{"compound": "ScInGaAlO6", "space_group": "R3", "system": "ε_biax = +1.5% in the (0001) plane", "method": "rev-vdW-DF2", "calculated band gap [eV]": 2.91}
{"compound": "HfTaTi6Si8", "space_group": "Pmm2", "method": "DFT (r2SCAN)", "calculated band gap [eV]": 0.00}
{"compound": "Sr3HfRuO7", "space_group": "I4mm", "method": "DFT (r2SCAN)", "calculated band gap [eV]": 0.00}
{"compound": "Ni2Cu3", "space_group": "I4/mmm", "method": "DFT (r2SCAN)", "calculated band gap [eV]": 0.00}
{"compound": "PbZnS2", "space_group": "P3m1", "method": "B3LYP", "calculated band gap [eV]": 1.94}
{"compound": "Ga3YN4", "space_group": "P3m1", "method": "GW (G0W0@PBE)", "calculated band gap [eV]": 2.45}
{"compound": "InAlN2", "space_group": "P3m1", "method": "PBEsol0", "calculated band gap [eV]": 2.54, "experiment": "Al0.5In0.5N (alloy, wurtzite, P63mc): optical gap 2.56 eV (film, sputtered on sapphire, degenerate n-type 10^20-10^21 cm-3, Burstein-Moss shifted)"}
{"compound": "ordered Ge0.25Si0.75O2", "space_group": "Pmmm", "system": "under an applied pressure of 15 GPa", "method": "HSE06@PBE", "calculated band gap [eV]": 6.73}
{"compound": "ordered Hf0.75Ti0.25N", "space_group": "I4/mmm", "system": "ε_biax = +2.4% in the (001) plane", "method": "LAK", "calculated band gap [eV]": 0.00}
{"compound": "δ-H3AlO3", "system": "ε_biax = -1% in the (001) plane", "method": "PBE0@PBE", "calculated band gap [eV]": 8.49}
{"compound": "Ag3Bi2SbS6", "space_group": "P-3m1", "system": "under an applied pressure of 6 GPa", "method": "PBEsol+SOC", "calculated band gap [eV]": 0.00}
{"compound": "CdSbS2Br", "space_group": "C2/m", "system": "uniaxial [100] strain of +3%", "method": "PBEsol+D3(BJ)", "calculated band gap [eV]": 1.46}
{"compound": "ScGaAl2N4", "space_group": "P-42m", "method": "HSEsol", "calculated band gap [eV]": 4.29}
{"compound": "LiCaIn2", "space_group": "F-43m", "method": "DFT (LDA)", "calculated band gap [eV]": 0.00}
{"compound": "PbSrTi2O6", "space_group": "Fm-3m", "system": "-2% uniaxial strain along [001]", "method": "DFT (PBEsol)", "calculated band gap [eV]": 1.86, "experiment": "Pb0.5Sr0.5TiO3 (alloy): optical gap 3.55 eV (film)"}
{"compound": "KBr", "system": "sheet", "method": "DFT (PBE)", "calculated band gap [eV]": 4.44}
{"compound": "CaIn2", "space_group": "P63/mmc", "method": "DFT (PBE)", "calculated band gap [eV]": 0.00}
{"compound": "ordered Zr0.5Ti0.5O2", "space_group": "Cm", "method": "hybrid DFT (HSE06)", "calculated band gap [eV]": 4.72, "experiment": "Zr0.5Ti0.5O2 (alloy, Pbcn): band gap 3.65 eV (diffuse reflectance at room temperature)"}
{"compound": "HfZr3O8", "space_group": "C2/m", "method": "DFT (PBE)", "calculated band gap [eV]": 3.41}
{"compound": "ordered Cd0.5Zn0.5F2", "space_group": "Cmmm", "system": "under an applied pressure of 3 GPa", "method": "GW (G0W0@PBE)", "calculated band gap [eV]": 6.11}
{"compound": "InGaAlP3", "space_group": "P3m1", "system": "ε_biax = +3% in the (0001) plane", "method": "GW (G0W0@PBE)", "calculated band gap [eV]": 1.55}
{"compound": "MgSiO3", "space_group": "C2/m", "method": "DFT (LDA)", "calculated band gap [eV]": 4.68, "experiment": "MgSiO3 (enstatite, Pbca): band gap 8.8 eV (300 K, normal-incidence specular reflectance)"}
{"compound": "Sb2GaP2As", "space_group": "P3m1", "system": "on the lattice of In2GaP2As", "method": "HSE06+D3(BJ)", "calculated band gap [eV]": 0.00}
{"compound": "IrSi", "space_group": "P2_13", "method": "HSEsol", "calculated band gap [eV]": 0.00}
{"compound": "TiNbRu2", "space_group": "P4/mmm", "system": "uniaxial [110] strain of -2.25%", "method": "DFT (PBEsol)", "calculated band gap [eV]": 0.00}
{"compound": "SrAl2HfO6", "space_group": "P4/mmm", "method": "HSE06+D3(BJ)-ATM", "calculated band gap [eV]": 3.60}
{"compound": "SnZnSe2", "system": "two-dimensional crystal", "method": "PBE0@PBE", "calculated band gap [eV]": 2.71}
{"compound": "Ti3P2Te3", "space_group": "P-62m", "method": "DFT (r2SCAN)", "calculated band gap [eV]": 0.00}
{"compound": "ZrSi5N8", "space_group": "I-4", "method": "HSE06@PBE", "calculated band gap [eV]": 4.70}
{"compound": "SnSiO4", "space_group": "Cmmm", "system": "-0.8% biaxial strain in the (100) plane", "method": "DFT (PBE)", "calculated band gap [eV]": 1.91}
{"compound": "MoTiTe4", "space_group": "P4/mmm", "system": "ε_biax = +0.75% in the (001) plane", "method": "hybrid DFT (HSE06)", "calculated band gap [eV]": 0.00}
{"compound": "InSbSe3", "system": "sheet", "method": "DFT (PBE)", "calculated band gap [eV]": 0.71}